First-principles data

Task: estimate the r²SCAN result for ThPt2 (space group Fd-3m).
Answer: density of states within about 0.4 eV of the Fermi level 0.689 states/eV per atom

Q: What does PBEsol give for the point defect In_Si in Co2HfSi2 (space group I4/mmm) (10% In substitution)?
A: The density of states within about 0.4 eV of the Fermi level is 0.589 states/eV per atom.

Experiment gives undoped KBe2BO3F2 (R32) an optical gap of 9.7 eV (7 K, lowest).
Q: What does PBE give for the point defect P_O in KBe2BO3F2 (space group R32) (site fraction 1/12)?
A: The calculated widest gap near the Fermi level is 2.873 eV and the calculated gap between filled and empty levels is 1.029 eV.

Task: estimate the MACE-MPA-0 (machine-learned potential) result for the neutral point defect V_O (next to 1 Si) in Sn3SiO8 (space group Immm) (36-atom cell, chemical potentials of the pure elements).
Answer: defect formation energy 3.90 eV

Q: What does LDA give for the point defect Te_Br in Cs2SnBr2I4 (space group I4/mmm) (site fraction 1/8) (remark: doubtful: the moment doesn't fit the electron count, so bands are partly filled on this k-mesh)?
A: The net spin moment of the cell is 1.25 μB and the largest spin moment on one atom is 0.914 μB.

Task: estimate the PBE result for ZnGeN2 (space group P21/c).
Answer: mean distance from Ge to its 4 nearest neighbours 1.894 Å

Q: What does PBEsol give for the (001) surface of SnGe3 (space group C2/m) (21.5 Å film, hydrogen-capped) (remark: doubtful)?
A: The density of states within about 0.2 eV of the Fermi level is 0.041 states/eV per atom.

Q: What does r²SCAN give for a thin film exposing the (0001) face of Al (thickness ~7 Å, In replacing the outermost Al atoms) (remark: doubtful)?
A: The density of states within about 0.2 eV of the Fermi level is 0.399 states/eV per atom.

Q: What does r²SCAN give for a sheet of ZrTiSe4 (space group P2/m) (3 layers) (remark: doubtful)?
A: The work function is 5.44 eV.

When Hf3N4 (I-43d) is measured, the volume is 10.75 Å³/atom (diffraction).
Task: estimate the PBE result for spinel Hf3N4.
Answer: volume 13.4 Å³ per atom

Q: What does PBEsol give for the beta-GaN(110) surface (6.4 Å slab)?
A: The surface energy is 1.92 J/m².

Task: estimate the r²SCAN+D4 result for In3AlO6 (space group Cm).
Answer: calculated band gap 1.84 eV

Q: What does PBE give for the point defect Sn_In (next to 3 As and 1 Sb) in CuPt-ordered In2AsSb (space group R3m) (site fraction 1/14) (remark: doubtful: it includes the strain energy of another functional's geometry)?
A: The substitution energy is 0.67 eV.

Q: What does PBE give for the ZrNiGe2(100) surface (space group Pmn21) (5.9 Å slab)?
A: The density of states within about 0.2 eV of the Fermi level is 0.586 states/eV per atom.

Q: What does HSE06@PBE give for the tetragonal CsReO4(001) surface (space group I41/amd) (7.3 Å slab)?
A: The calculated smallest direct gap is 6.035 eV.

Task: estimate the PBE result for the neutral point defect V_Si in YAlSi (space group Cmcm) (36-atom cell, chemical potentials of the pure elements).
Answer: defect formation energy 1.47 eV

Task: estimate the PBEsol result for the point defect Te_As in pyrite-type SiAs2 (site fraction 1/16).
Answer: substitution energy 0.54 eV

Q: What does PBEsol give for the neutral point defect V_La in LaCuOS (space group P4/nmm) (32-atom supercell at +1% (001) epitaxial strain) (remark: doubtful)?
A: The net spin moment of the cell is 0.063 μB and the largest spin moment on one atom is 0.003 μB.

Task: estimate the LDA result for the neutral point defect V_Mg (site 5 of 5) in Mg5ZnO6 (space group Cm) (36-atom cell, chemical potentials of the pure elements) (remark: doubtful: it includes the strain energy of another functional's geometry).
Answer: defect formation energy 8.31 eV

Task: estimate the PBEsol result for Y2PtZn (space group P4/mmm).
Answer: density of states within about 0.4 eV of the Fermi level 0.613 states/eV per atom

Task: estimate the rev-vdW-DF2 result for a sheet of CuAlSe2 (space group Amm2) (3 layers).
Answer: cleavage energy 0.35 J/m²

Q: What does LDA give for the (110) surface of Fe2CoAu (space group Pmmm) (8.7 Å film) (remark: doubtful: it includes the strain energy of another functional's geometry)?
A: The surface energy is 2.08 J/m².

Q: What does WC give for the Al3NPAs(11-20) surface (space group P3m1) (3.7 Å slab) (remark: doubtful: it includes the strain energy of another functional's geometry)?
A: The surface energy is 0.44 J/m².

In the lab, bulk CdS (P63mc) shows a band gap of 2.42 eV (bulk).
Q: What does PBE0@PBE give for the (10-10) surface of wurtzite CdS (space group P63mc) (7.2 Å film)?
A: The calculated smallest direct gap is 3.230 eV.

Q: What does PBEsol give for a neutral Zn vacancy (site 2 of 2) in CdHgZn2S4 (space group P3m1) (32-atom cell)?
A: The mean outward shift of the defect site's first shell of neighbours is -0.034 Å and the largest shift of a host atom is 0.254 Å.

Experiment gives SiO2 (P3121) a volume of 12.58 Å³/atom (diffraction).
Task: estimate the PBE result for α-quartz SiO2 (space group P3121).
Answer: volume 13.4 Å³ per atom

Task: estimate the r²SCAN result for the (001) surface of bcc Fe (space group Im-3m) (8.5 Å film).
Answer: density of states within about 0.2 eV of the Fermi level 0.582 states/eV per atom, spin polarisation near the Fermi level -53.67 % and largest spin moment on one atom 3.211 μB

Q: What does r²SCAN give for the ZrTiGeSi3(100) surface (space group C2) (10.9 Å slab)?
A: The work function is 4.02 eV.

Task: estimate the PBE result for the neutral point defect As_i in MoAs (space group P63/mmc) (32-atom simulation cell).
Answer: density of states within about 0.4 eV of the Fermi level 0.501 states/eV per atom

Task: estimate the PET-OMat-S (machine-learned potential) result for the point defect Ta_Zr in Zr2BC (space group R-3m) (site fraction 1/14).
Answer: substitution energy -0.17 eV

Q: What does LDA give for the Co2NiSi6(100) surface (space group Immm) (3.8 Å slab) (remark: doubtful: it includes the strain energy of another functional's geometry)?
A: The surface energy is 1.95 J/m².

Task: estimate the PBE+D3(BJ) result for the point defect N_O in AlOCl (space group Pmmn) (site fraction 1/8).
Answer: net spin moment of the cell 0.998 μB and largest spin moment on one atom 0.460 μB